Calculated properties

[rVV10] NiO8Re2 [P-3m1], +1% equibiaxial strain in (0001): largest on-site spin moment = 1.628 μ_B, E_strain = 0.873 meV atom⁻¹, mean in-plane stress (negative in compression) = 0.901 GPa
[WC+U] NiSnF6 [R-3], at 5 GPa: largest on-site spin moment = 1.820 μ_B
[r2SCAN] Cl3FRb2V [Immm], +2.4% [001] uniaxial strain, lateral dimensions fixed (remark: not the ground state): largest on-site spin moment = 2.413 μ_B, E_strain = 2.078 meV atom⁻¹, applied uniaxial stress (σ > 0 for tension) = 1.028 GPa
[r2SCANh] IrLa6O12 [R-3], uniaxial strain ε = +0.8% along [0001]: largest on-site spin moment = 1.460 μ_B, E_strain = 0.496 meV atom⁻¹, applied uniaxial stress (σ > 0 for tension) = 1.239 GPa
[PBEsol] GdVO4 [P4/nbm], -1% uniaxial strain along [110]: largest on-site spin moment = 6.882 μ_B, E_strain = 0.519 meV atom⁻¹, applied uniaxial stress (σ > 0 for tension) = -1.407 GPa
[HSE06] wolframite-type MoNiO4, -2% equibiaxial strain in (010) (remark: not the ground state): largest on-site spin moment = 1.734 μ_B, E_strain = 7.714 meV atom⁻¹, mean in-plane stress (negative in compression) = -5.964 GPa [experiment: unstrained MoNiO4 (C2/m): ordered moment = 1.62 μB (for Ni, 1.5 K, neutron powder diffraction)]
[r2SCAN+rVV10] MnSiO3 [Pmma] (remark: not the ground state): largest on-site spin moment = 4.261 μ_B
[r2SCAN+D3(BJ)] BrDyS [Pmmn]: largest on-site spin moment = 4.825 μ_B
[r2SCAN+rVV10] ilmenite-type MnNiO3, -3% equibiaxial strain in (0001): largest on-site spin moment = 2.477 μ_B [experiment: unstrained MnNiO3 (R-3): ordered moment = 2.2 μB (for Mn, neutron diffraction)]
[rVV10] HfVI6 [C2/m]: largest on-site spin moment = 2.494 μ_B
[PBEsol] MnO3Pb [R-3]: largest on-site spin moment = 2.418 μ_B
[optB88-vdW] F6NO2Ru [Cmmm], at p = 6 GPa (remark: doubtful: differences from other cells or methods may come from unequal k-meshes, smearings or other settings): largest on-site spin moment = 2.045 μ_B
[HISS] C2N2NiSSe [Cm], uniaxial strain ε = +1.5% along [010]: largest on-site spin moment = 1.627 μ_B
[M06-2X] OsNO2F6 [Cmmm], at 6 GPa (remark: doubtful: differences from other cells or methods may come from unequal k-meshes, smearings or other settings): largest on-site spin moment = 2.564 μ_B
[r2SCAN+rVV10] CrF6GeIn [P3], uniaxial strain ε = -0.75% along [11-20]: largest on-site spin moment = 2.513 μ_B
[HSE06] AlO3Ti [R-3] (remark: doubtful: the cells may be in different spin or electronic states, so their differences needn't come from the stated change): largest on-site spin moment = 0.859 μ_B